{"compound": "InMnNb", "space_group": "#194", "method": "r²SCAN", "remark": "doubtful", "spin polarisation near the Fermi level [%]": 6.53}
{"compound": "D019 Fe₃Ge", "space_group": "#194", "system": "spins parallel", "experiment": "Fe3Ge (hexagonal kagome, Mn3Sn type, P63/mmc): ordered moment 2 μB (for Fe)", "method": "GGA-PBEsol", "spin polarisation near the Fermi level [%]": -26.12, "largest spin moment on one atom [μB]": 2.060}
{"compound": "Ni₂EuLaO₆", "space_group": "#123", "method": "GGA-PBEsol", "spin polarisation near the Fermi level [%]": 75.19, "largest spin moment on one atom [μB]": 6.178}
{"compound": "Sn₃NiRu₂", "space_group": "#65", "system": "on the lattice of Fe2NiSn3", "method": "HSE", "remark": "doubtful", "spin polarisation near the Fermi level [%]": -28.17}
{"compound": "Co₂BC₃", "space_group": "#69", "method": "GGA-PBEsol", "remark": "doubtful", "spin polarisation near the Fermi level [%]": -7.87, "largest spin moment on one atom [μB]": 0.219}
{"compound": "Ga₂CuIr₂FeTi₂", "space_group": "#115", "system": "P-4m2 order with 100% unlike pairs", "method": "LDA", "remark": "doubtful", "spin polarisation near the Fermi level [%]": 10.78, "largest spin moment on one atom [μB]": 0.249}
{"compound": "Co₂GdGe₂", "space_group": "#139", "method": "HSE", "remark": "not the ground state", "spin polarisation near the Fermi level [%]": 1.30, "largest spin moment on one atom [μB]": 7.190}
{"compound": "Sn₂TiIn₃O₆", "space_group": "#15", "method": "HISS", "remark": "doubtful", "spin polarisation near the Fermi level [%]": 10.60, "largest spin moment on one atom [μB]": 0.900}
{"compound": "Y2Mn3NiSi4", "space_group": "P-4m2", "method": "LDA", "remark": "doubtful", "spin polarisation near the Fermi level [%]": -10.88}
{"compound": "Au₃Co", "space_group": "#221", "method": "LDA", "remark": "not the ground state; doubtful", "spin polarisation near the Fermi level [%]": -81.90}
{"compound": "VHf₃Te₈", "space_group": "#166", "method": "LDA", "spin polarisation near the Fermi level [%]": 35.22}
{"compound": "Rh2Ni3", "space_group": "Immm", "system": "+1.5% biaxial strain in the (001) plane, other dimensions held", "method": "GGA-PBEsol", "spin polarisation near the Fermi level [%]": -6.89, "mean in-plane stress, positive in tension [GPa]": 6.994}
{"compound": "Cs2KTiF6", "space_group": "Fm-3m", "method": "rSCAN", "spin polarisation near the Fermi level [%]": 100, "largest spin moment on one atom [μB]": 0.907}
{"compound": "CrMo₂Zr₂C₅", "space_group": "#160", "system": "-2% uniaxial strain along [0001]", "method": "HSE", "spin polarisation near the Fermi level [%]": -9.61, "largest spin moment on one atom [μB]": 2.413}
{"compound": "Bi₂PtPdTm₂", "space_group": "#115", "system": "on the lattice of Tm2PdPtSb2", "method": "r²SCAN", "spin polarisation near the Fermi level [%]": -81.33, "largest spin moment on one atom [μB]": 1.722}
{"compound": "MoScMg₂O₆", "space_group": "#12", "method": "LDA", "remark": "doubtful", "spin polarisation near the Fermi level [%]": 54.07, "largest spin moment on one atom [μB]": 0.647}